DFT results

compound  symmetry  system  theory  remark  result  observed
TaKRb$_{2}$O$_{8}$  I-42m  -  HSE06@PBE  -  calculated energy gap 5.6 eV  -
rutile MgF2  P42/mnm  neutral Mg vacancy, 24-atom cell  r2SCAN  -  mean outward NN displacement Δr around the defect 0.166 Å  -
Cd$_{4}$Se$_{3}$S  P-43m  -  PBEsol  -  atomic volume 27 Å³/atom  -
SnSiO4  Pc  -  SevenNet-0 (machine-learned potential)  -  atomic volume 19 Å³/atom  -
Y2TaNbO8  P1  -  r²SCAN+rVV10  -  hole eff. mass (directional harmonic avg.) 1.857 m_0; energy relative to the composition-weighted average of YNbO$_{4}$ and YTaO$_{4}$ in their P21 forms 0.426 meV atom⁻¹  -
FePS3  -  neutral P-on-Fe antisite in a sheet, 30-atom cell  LDA  doubtful: the moment doesn't fit the electron count, so bands are partly filled on this k-mesh  calculated energy gap between occupied and unoccupied states 0.000 eV  -
CdHg4Se5  I-4m2  (100) surface, 6.6 Å film  PBE  -  E$_{vac}$ − E$_{VBM}$ 5.3 eV  -
GeBiSbTe4  R3m  sheet, 1 layer  r²SCAN+rVV10  doubtful  E$_{vac}$ − E$_{VBM}$ 5.3 eV  -
NiRu$_{2}$  P-3m1  (11-20) surface plane, 3.9 Å film  PBE  doubtful: it includes the strain energy of another functional's geometry  surface energy γ 2.5 J/m2  -
B1 lithium hydride  -  (110) surface plane, 18.3 Å film  LAK  -  CBM depth below vacuum 0.9 eV  -
PtScMgSi  P6$_{3}$mc  (10-10) surface plane, 7.5 Å film  MACE-MPA-0 (machine-learned potential)  -  surface energy γ 1.4 J/m2  -
Ir3Pt  Pmmn  -  PBEsol  -  N(E) within ~0.2 eV of E$_{F}$ 1.054 states/eV per atom  -
hafnium nitride  I4/mmm  -  PBE  -  atomic volume 12 Å³/atom  HfN (Fm-3m): volume 11.53 Å³/atom (diffraction)
tin monosulfide  Pnma  (010) surface plane, 6.0 Å film  PBEsol  -  CBM depth below vacuum 4.3 eV  SnS (Pnma): electron affinity 3.65 eV (single crystal, 300 K, XPS and IPES)
tetragonal strontium hafnate  I4/mcm  (100) surface plane, 8.6 Å film  MACE-MPA-0 (machine-learned potential)  -  surface energy γ 1.2 J/m2  -
Mg$_{2}$PBr  R3m  (11-20) surface plane, 16.9 Å film  HSE06@PBE  -  calculated smallest direct gap 1.591 eV  -